formula  symmetry  case  method  remark  result  experimental value
rhombohedral SnCdSeTe  R3m  neutral vacancy on the tellurium sublattice, vs. pure elements, 28 atoms/cell  DFT (r2SCAN)  -  defect formation energy 1.80 eV  -
trigonal Sn<sub>2</sub>PtSSe<sub>5</sub>  P3m1  sulfur-site arsenic, 1 of 4 replaced  MACE-MPA-0 (machine-learned potential)  doubtful: it includes the strain energy of another functional's geometry  ΔE<sub>sub</sub> -0.01 eV  -
white tin (Sn)  -  (0 0 1) surface plane, thickness t = 11.3 Å  DFT (PBEsol)  -  work function φ 4.10 eV  Sn (I41/amd): work function 4.28 eV (photoelectric)
RuIn2  Fddd  neutral In vacancy, 24-atom cell  DFT (PBEsol)  -  average DOS within approximately ±0.4 eV of the Fermi level 0.757 states/eV per atom  -
triclinic ordered Si<sub>0.5</sub>Ge<sub>0.5</sub>  P1  neutral antisite silicon on the germanium sublattice (site 1 of 5), 30-atom supercell, Si-rich conditions  DFT (PBE)  doubtful: it includes the strain energy of another functional's geometry  defect formation energy 0.00 eV  -
orthorhombic TiNbB<sub>2</sub>  Amm2  (0 1 0) surface plane, thickness t = 9.8 Å  DFT (r2SCAN)  -  γ<sub>surf</sub> 3.69 J/m^2  -
rhombohedral AgSbO<sub>3</sub>  R-3c  -  AM05  -  average volume per atom 12.5 Å^3/atom  AgSbO3 (Fd-3m): volume 13.44 Å³/atom (298 K, diffraction)
Na2BaCdSb2  Pmc21  -  DFT (PBEsol)  -  calculated density 4.910 g/cm3; mean distance to the closest neighbouring atom 3.123 Å; a 4.859 Å; unit-cell parameter b 9.034 Å; lattice parameter c 8.309 Å; mean separation ⟨d⟩ between barium and its 16 closest neighbors 3.807 Å  -
orthorhombic Cu<sub>3</sub>Al  Pmmn  (1 0 0) surface plane, thickness t = 4.2 Å  DFT (PBEsol)  -  average DOS within approximately ±0.2 eV of the Fermi level 0.426 states/eV per atom  -
GeSiCSn  P63mc  neutral Sn-on-Si antisite, 32-atom cell  DFT (PBEsol)  -  average DOS within approximately ±0.4 eV of the Fermi level 0.115 states/eV per atom  -
cubic WGe  P2<sub>1</sub>3  -  DFT (PBEsol)  -  average DOS within approximately ±0.2 eV of the Fermi level 0.643 states/eV per atom  -
rhombohedral ZnSnAsSb  R3m  (11-20) surface plane, thickness t = 6.4 Å  DFT (r2SCAN)  doubtful  average DOS within approximately ±0.2 eV of the Fermi level 0.180 states/eV per atom  -
trigonal ordered Hf<sub>0.25</sub>Zr<sub>0.25</sub>Ti<sub>0.5</sub>Se<sub>2</sub>  P3m1  -  DFT-LDA  -  average DOS within approximately ±0.4 eV of the Fermi level 0.320 states/eV per atom  -
GaAlN2  R3m  -  DFT (PBEsol)  -  average ε<sub>∞</sub> 5.226; directionally averaged long-wavelength refractive index 2.286; signed birefringence (n<sub>ε</sub> − n<sub>ω</sub>) -0.002  Al0.5Ga0.5N (alloy, P63mc): electronic permittivity 4.4 (film, in the basal plane, infrared ellipsometry)
cubic C  Fd-3m  -  GFN1-xTB (tight binding)  -  bulk modulus B<sub>0</sub> 530 GPa  bulk modulus 420 GPa (diamond, single crystal)
trigonal Ga<sub>2</sub>NP  P3m1  (11-20) surface plane, thickness t = 7.0 Å  vdW-DF-C09  -  electron affinity χ 4.12 eV  -
rhombohedral ordered In<sub>0.5</sub>Al<sub>0.5</sub>P<sub>0.5</sub>Sb<sub>0.375</sub>As<sub>0.125</sub>  R3m  -  DFT (PBE)  -  calculated largest gap near E<sub>F</sub> 0.216 eV; calculated E<sub>gap</sub> (HOMO-LUMO) 0.216 eV  -
silver subfluoride (Ag2F)  P-3m1  (10-10) surface, 12.7 Å film  DFT (PBE)  -  work function φ 5.09 eV  -
anatase-type ZrO2  I41/amd  (110) surface, 5.7 Å film  DFT-LDA  -  ionization energy 6.99 eV  -
orthorhombic AuCuSn<sub>8</sub>  C222  (0 1 0) surface plane, thickness t = 6.1 Å  DFT (r2SCAN)  doubtful: it includes the strain energy of another functional's geometry  γ<sub>surf</sub> 0.30 J/m^2  -
MgO  -  film, in (0001) orientation,, film thickness ~11 Å  DFT (PBE)  -  electron affinity χ 2.22 eV  -
Janus SnSSe  P3m1  nanosheet, 3 ML  DFT-LDA  -  energy of cleavage 0.19 J/m^2  -
rhombohedral ScGaO<sub>3</sub>  R3c  -  DFT (PBEsol)  -  a 5.166 Å; lattice parameter c 13.72 Å; calculated density 5.111 g/cm3; mean distance to the closest neighbouring atom 1.959 Å; mean separation ⟨d⟩ between scandium and its 6 closest neighbors 2.110 Å  -
fcc Pd  -  -  DFT (PBEsol)  -  average volume per atom 14.5 Å^3/atom  volume 14.71 Å³/atom (diffraction)